Simulation summary

formula; space group; case; functional; remark; result; expt.
Ga4C; R-3m; -; MACE-MPA-0 (machine-learned potential); -; lowest zone-center optical phonon frequency (negative if imaginary) 20.13 cm^-1; -
Pb2HfSnO6; Pmm2; -; MACE-MPA-0 (machine-learned potential); -; lowest zone-center optical phonon frequency (negative if imaginary) -62.03 cm^-1; -
HfTiGe2; R-3m; -; PET-OMat-S (machine-learned potential); -; lowest zone-center optical phonon frequency (negative if imaginary) 146.1 cm^-1; -
cobalt(III) phosphate; P3_121; -; PET-OMat-S (machine-learned potential); -; lowest zone-center optical phonon frequency (negative if imaginary) 42.85 cm^-1; -
SrAg2Si2; I4/mmm; -; r²SCAN; -; lowest zone-center optical phonon frequency (negative if imaginary) 86.63 cm^-1; -
ZnIn; Pmma; on the lattice of MgZn; GGA-PBE; -; lowest zone-center optical phonon frequency (negative if imaginary) 51.85 cm^-1; -
CaSrSn2O6; I-42m; -; rigid-ion Morse (force field); -; lowest zone-center optical phonon frequency (negative if imaginary) -96.66 cm^-1; -
ScBN2; R3m; -; SevenNet-l3i5 (machine-learned potential); -; lowest zone-center optical phonon frequency (negative if imaginary) 154.0 cm^-1; -
indium mononitride; -; -3.6% biaxial strain in the (11-20) plane; GGA-PBE; -; lowest zone-center optical phonon frequency (negative if imaginary) 80.18 cm^-1; -
In2PAs; P3m1; -; r²SCAN+D4; -; lowest zone-center optical phonon frequency (negative if imaginary) 49.87 cm^-1; -
Ge5Si; Imm2; -3% uniaxial strain along [100]; LDA; -; lowest zone-center optical phonon frequency (negative if imaginary) 80.41 cm^-1; -
Ti5VC4; P-3m1; -; PET-OMat-S (machine-learned potential); -; lowest zone-center optical phonon frequency (negative if imaginary) -47.27 cm^-1; -
SiGe; Pmma; +1% biaxial strain in the (010) plane; Tersoff (force field); -; lowest zone-center optical phonon frequency (negative if imaginary) 181.2 cm^-1; -
L10 AuCu; P4/mmm; +1% biaxial strain in the (001) plane, other dimensions held; GGA-PBEsol; -; lowest zone-center optical phonon frequency (negative if imaginary) 137.8 cm^-1; -
RbBiO2; C2/c; -; MACE-MPA-0 (machine-learned potential); -; lowest zone-center optical phonon frequency (negative if imaginary) 51.46 cm^-1; -
tungsten(IV) sulfide; P6_3/mmc; +1% uniaxial strain along [11-20]; PBE+D3(BJ); -; "lowest zone-center optical phonon frequency (negative if imaginary) 28.68 cm^-1; average electronic part of the relative permittivity 11.67; long-wavelength refractive index n_∞ averaged over polarisation directions 3.417"; "unstrained WS2 (3R, R3m): electronic permittivity = 6.8 (along c, from reflectance at 0.83 um, at liquid-nitrogen temperature); unstrained WS2 (P63/mmc): refractive index = 3.75 (at 1550 nm, in the basal plane, spectroscopic ellipsometry)"
W2Mo2S7Se; Pm; -; GFN1-xTB (tight binding); -; lowest zone-center optical phonon frequency (negative if imaginary) 24.70 cm^-1; -
Lu2ZrN2S2; P-6m2; -; SevenNet-l3i5 (machine-learned potential); -; lowest zone-center optical phonon frequency (negative if imaginary) -43.17 cm^-1; -
PbZnO2; P4/nmm; +3% biaxial strain in the (001) plane, other dimensions held; GGA-PBEsol; -; lowest zone-center optical phonon frequency (negative if imaginary) 18.18 cm^-1; -
D022 niobium trialuminide; -; -; PET-OMat-S (machine-learned potential); -; lowest zone-center optical phonon frequency (negative if imaginary) 175.5 cm^-1; -
PdSn; P6_3/mmc; -; GGA-PBEsol; -; lowest zone-center optical phonon frequency (negative if imaginary) 110.8 cm^-1; -
vanadium(IV) sulfide; P-3m1; -; PBE+D3(BJ); -; lowest zone-center optical phonon frequency (negative if imaginary) 256.3 cm^-1; -
ReSSe; R3m; -; PBE+D3(BJ); -; lowest zone-center optical phonon frequency (negative if imaginary) 159.5 cm^-1; -
ditantalum pentoxide; I4/mmm; -; GGA-PBEsol; -; "lowest zone-center optical phonon frequency (negative if imaginary) -177.0 cm^-1; average electronic part of the relative permittivity 4.199; long-wavelength refractive index n_∞ averaged over polarisation directions 2.049"; Ta2O5 (phase not stated): electronic permittivity = 4.8, refractive index = 2.24 (single crystal, at 514.5 nm)
tetragonal perovskite barium metatitanate; -; -; rigid-ion Morse (force field); doubtful; lowest zone-center optical phonon frequency (negative if imaginary) 192.2 cm^-1; -
TaWMo2As4; Pmm2; -; PET-MAD-S 1.6 (machine-learned potential); -; lowest zone-center optical phonon frequency (negative if imaginary) 65.33 cm^-1; -
Co2Cu; I4/mmm; -; SevenNet-0 (machine-learned potential); -; lowest zone-center optical phonon frequency (negative if imaginary) 122.0 cm^-1; -
CoAgAl2; P4/mmm; -2% biaxial strain in the (001) plane; PET-OMat-S (machine-learned potential); -; lowest zone-center optical phonon frequency (negative if imaginary) 76.84 cm^-1; -
ZnSb2; Pa-3; -; GGA-PBE; -; lowest zone-center optical phonon frequency (negative if imaginary) 31.51 cm^-1; -
MgGeI4; -; sheet; GGA-PBEsol; -; lowest zone-center optical phonon frequency (negative if imaginary) 49.70 cm^-1; -
Sc2PI3; P4/mmm; -; BLYP; -; lowest zone-center optical phonon frequency (negative if imaginary) -135.1 cm^-1; -
plumbous oxide; -; free-standing 2D crystal, -0.5% biaxial strain in its plane; MACE-MPA-0 (machine-learned potential); -; lowest zone-center optical phonon frequency (negative if imaginary) 74.00 cm^-1; -